Computed values

formula; symmetry; system; theory; remark; result; measured
HgZn₂Se₃; Immm; -; PBE+D3; -; average volume per atom 20.6 Å³/atom; -
alpha-NiS; P63/mmc; -1% biaxial strain in the (0001) plane; PBEsol; -; average volume per atom 12.6 Å³/atom; unstrained NiS (P63/mmc): volume = 13.60 Å³/atom (diffraction)
LiPb₂ReO₆; Fm3̄m; -; MACE-MPA-0 (machine-learned potential); -; "Hill shear modulus 25.37 GPa; E_VRH 68.75 GPa; elastic modulus C11 99.36 GPa; elastic modulus C12 68.76 GPa; elastic modulus C44 35.60 GPa; νH 0.355"; -
YbH₂; Pnma; -; PBEsol; doubtful; "lattice parameter a 5.626 Å; lattice parameter b 3.480 Å"; a = 5.871, b = 3.561, c = 6.763 Å (diffraction, on the paper's own axes)
galena (PbS); -; -; rev-vdW-DF2; without LO-TO splitting; highest optical phonon frequency at Γ 69 cm^-1; highest zone-centre phonon = 65.04 cm⁻¹ (300 K, zone-centre TO phonon)
Cd2Ag3In3; P-6m2; -; PBE; -; average volume per atom 21.9 Å³/atom; -
Zn₃SeTe₂; P3m1; -; PBE+D3; without LO-TO splitting; highest optical phonon frequency at Γ 217 cm^-1; -
ordered Cd₀.₅Zn₀.₅Al₂O₄; F4̄3m; at 20 gigapascals; r²SCAN; -; average volume per atom 9.2 Å³/atom; -